When MgCdSTe (R3m) is calculated with HSE06, the calculated band gap E$_g$ is 1.53 eV.
We ran r2SCAN on Zn$_2$HfSr (P4/mmm) (+2% uniaxial strain along [001], other dimensions held) and found that its calculated band gap E$_g$ is 0.00 eV.
When Zn$_3$HgSe$_2$Te$_2$ (Pmm2) is calculated with HSE06@PBE, the calculated band gap E$_g$ is 1.09 eV.
When stishovite (SiO2) (P42/mnm) is calculated with GW (G₀W₀@LDA), the calculated band gap E$_g$ is 8.27 eV. As measured, it has an optical gap of 8.75 eV (single crystal, 290 K, optical absorption threshold).
When SiGe (P3m1) (+1.5% uniaxial strain along [0001]) is calculated with PBEsol (remark: doubtful: the gap is so narrow that the bands may be crossed or inverted), the calculated band gap E$_g$ is 0.08 eV. In experiments on Si0.5Ge0.5 (alloy, amorphous), the optical gap is 1.43 eV (film, hydrogenated a-Si,Ge:H, about 50 at.% Ge, magnetron sputtered, Tauc plot).
We ran HSE06@PBE on Cd$_4$S$_3$Se (P3m1) (at 8 GPa) and found that its calculated band gap E$_g$ is 1.84 eV.
When HfPtS4 (P2/m) (-3% uniaxial strain along [001]) is calculated with HSE06@PBE, the calculated band gap E$_g$ is 1.16 eV.
When cuprite Cu$_2$O is calculated with GW (G₀W₀@PBE) (remark: doubtful: the result may have an error that comes from the set-up or the analysis), the calculated band gap E$_g$ is 0.80 eV. Experimentally, it has a band gap of 2.0 eV (0 K).
When Li$_3$KGeO$_4$ (P$\bar{1}$) (-1.5% biaxial strain in the (001) plane) is calculated with PBE0@PBE, the calculated band gap E$_g$ is 6.29 eV.
We ran HSE06@PBE on HfZn$_2$GeO$_6$ (R3) and found that its calculated band gap E$_g$ is 4.98 eV.
We ran HSE06@PBE on cubic ZrBaO$_3$ (Pm$\bar{3}$m) (+1% uniaxial strain along [111]) and found that its calculated band gap E$_g$ is 4.92 eV. When unstrained ZrBaO3 (Pm-3m) is measured, the band gap is 5.1 eV (powder, UV-vis diffuse reflectance).
We ran HSE06@PBE on GaInN$_2$ (Pmc2$_1$) and found that its calculated band gap E$_g$ is 1.58 eV. As measured, In0.5Ga0.5N (alloy, wurtzite, P63mc) has a band gap of 1.75 eV (film, 295 K, optical absorption).
When GeTiO$_3$ (R$\bar{3}$) is calculated with HSEsol, the calculated band gap E$_g$ is 2.06 eV.
When Pt$_2$In (Fd$\bar{3}$m) is calculated with revPBE, the calculated band gap E$_g$ is 0.00 eV.
We ran GW (G₀W₀@PBE) on GeSiN2O (P21) (+2% biaxial strain in the (100) plane) and found that its calculated band gap E$_g$ is 5.40 eV.
When a two-dimensional crystal of InBiSe$_3$ (+0.8% biaxial strain in its plane) is calculated with HSE06@PBE, the calculated band gap E$_g$ is 1.61 eV.
We ran PBE0@PBE on MoSeTe (P$\bar{6}$m2) (-1% biaxial strain in the (0001) plane) and found that its calculated band gap E$_g$ is 1.60 eV.
When rhombohedral In8TeSSe6 (No. 160) (biaxially strained by -2% in the (0001) plane) is calculated with PBE+D3, the calculated band gap E$_g$ is 0.67 eV.
When zinc-blende CdS (F-43m) (-2% uniaxial strain along [001]) is calculated with PBEsol, the calculated band gap E$_g$ is 0.96 eV. In experiments on unstrained CdS (sphalerite, F-43m), the band gap is 2.42 eV (298 K).
When V$_3$ZrO$_8$ (C2/m) is calculated with PBE, the calculated band gap E$_g$ is 0.00 eV.
We ran SCAN on Sc$_3$GaO$_6$ (R3) and found that its calculated band gap E$_g$ is 4.89 eV.
We ran HSE06@PBE on Cd$_3$MgSe$_4$ (Amm2) (on the lattice of MgCd3S4) and found that its calculated band gap E$_g$ is 2.08 eV.
We ran PBE on Al$_2$Cu$_2$SbPCl$_2$ (C2) (-1.6% biaxial strain in the (100) plane) and found that its calculated band gap E$_g$ is 1.06 eV.
When Ag$_6$AuPd (P4/mmm) (-2.4% biaxial strain in the (001) plane, other dimensions held) is calculated with r2SCAN, the calculated band gap E$_g$ is 0.00 eV.